Computed values

copper zinc tin selenide in I-42m, (100) plane strained biaxially by -1.5% | PBE+D3 | cell volume per atom 23.1 A^3/atom [experimental value: unstrained Cu2ZnSnSe4 (I-42m): volume = 22.93 Å³/atom (diffraction)]
Zn2GaAl3O8 in Cm, uniaxial [001] strain of -3% | SevenNet-l3i5 (machine-learned potential) | cell volume per atom 10.3 A^3/atom
Ni9Al2Ge in P4/mmm, +2.25% biaxial strain in the (100) plane | SevenNet-l3i5 (machine-learned potential) | cell volume per atom 11.4 A^3/atom
Pb3SeTe2 in P-3m1 | PET-MAD-S 1.6 (machine-learned potential) | cell volume per atom 33.3 A^3/atom
GaInN2 in Cm | PBEsol | cell volume per atom 11.1 A^3/atom
potassium acid fluoride in I4/mcm, uniaxial [100] strain of +1.5% | LDA | cell volume per atom 12.2 A^3/atom [experimental value: unstrained KHF2 (I4/mcm): volume = 13.68 Å³/atom (diffraction)]
8H-zinc monosulfide in P63mc, uniaxial [0001] strain of -1% | SevenNet-l3i5 (machine-learned potential) | cell volume per atom 20.1 A^3/atom [experimental value: unstrained ZnS (8-layer polytype, P63mc): volume = 19.71 Å³/atom (diffraction)]
BaMnO2S in P4/mmm | CHGNet 0.3.0 (machine-learned potential) | cell volume per atom 16.2 A^3/atom
lanarkite (Pb2SO5), (001) plane strained biaxially by +2% | PW91 | cell volume per atom 16.7 A^3/atom [experimental value: unstrained Pb2SO5 (C2/m): volume = 15.39 Å³/atom (diffraction)]
Sn5Ge3 in P-43m | GFN1-xTB (tight binding) | cell volume per atom 29.6 A^3/atom
Zn2GaIn3O8 in R-3m | r²SCAN | cell volume per atom 12.2 A^3/atom
Ge2STe in P4/mmm | rVV10 | cell volume per atom 25.1 A^3/atom
cubic lead(II) zirconate in Pm-3m | MACE-MPA-0 (machine-learned potential) | cell volume per atom 14.9 A^3/atom [experimental value: PbZrO3 (Pbam): volume = 14.27 Å³/atom (100 K, diffraction)]
TiW in Pm-3m, uniaxial [111] strain of +2.4% | EAM (force field) | cell volume per atom 16.7 A^3/atom
Ni4Cd3Si3 in Pm | SevenNet-0 (machine-learned potential) (remark: doubtful: it relaxed to a cell whose proportions differ from the given one's by over 8%) | cell volume per atom 15.3 A^3/atom
copper(I) gallium oxide in Cmc21 | rev-vdW-DF2 | cell volume per atom 11.7 A^3/atom [experimental value: CuGaO2 (R-3m): volume = 11.32 Å³/atom (diffraction)]
Ga2CS in R3m, uniaxial [0001] strain of -2% | PBE | cell volume per atom 16.3 A^3/atom
HfV3O8 in Immm, at 3 GPa | PBE | cell volume per atom 10.5 A^3/atom
Al2InN3 in C2/m | PBEsol | cell volume per atom 9.9 A^3/atom
delta′-dititanium nitride in I41/amd | PBEsol | cell volume per atom 12.3 A^3/atom [experimental value: volume = 12.58 Å³/atom (diffraction)]
Pt2PdSi in Pmc21 | PBE (remark: doubtful: the cell's symmetry or starting geometry may have kept it from a lower structure) | cell volume per atom 15.3 A^3/atom
MnVSb2 in P-3m1 | PBEsol | cell volume per atom 19.2 A^3/atom
alpha-disodium disulfide, uniaxial [1-100] strain of -3% | PET-MAD-S 1.6 (machine-learned potential) | cell volume per atom 21.9 A^3/atom [experimental value: unstrained NaS (R-3m): volume = 26.23 Å³/atom (diffraction)]
Li6V7O14 in P-1 | PBE+U | cell volume per atom 9.8 A^3/atom
2H-zinc monoselenide | Stillinger-Weber (force field) | cell volume per atom 22.8 A^3/atom [experimental value: volume = 22.39 Å³/atom (diffraction)]
Sr2CuO4 in I4/mmm, -1.5% uniaxial strain along [001] | LDA | cell volume per atom 12.3 A^3/atom
TaGe2Sb in P3m1 | LDA | cell volume per atom 23.5 A^3/atom
VAl in P-6m2, (0001) plane strained biaxially by +3% | revPBE | cell volume per atom 15.5 A^3/atom
K2NiF4-type SRO214 | PBE | cell volume per atom 14.0 A^3/atom [experimental value: volume = 13.60 Å³/atom (diffraction)]
CdSc2S4 thiospinel | LDA | cell volume per atom 21.2 A^3/atom
Ti3NbSi2Ge2 in Pmmm, under an applied pressure of 8 GPa | r2SCAN+rVV10 | cell volume per atom 14.7 A^3/atom
Mg2CdZn2Te5 in Imm2, (010) plane strained biaxially by -0.75% | PBEsol | cell volume per atom 31.0 A^3/atom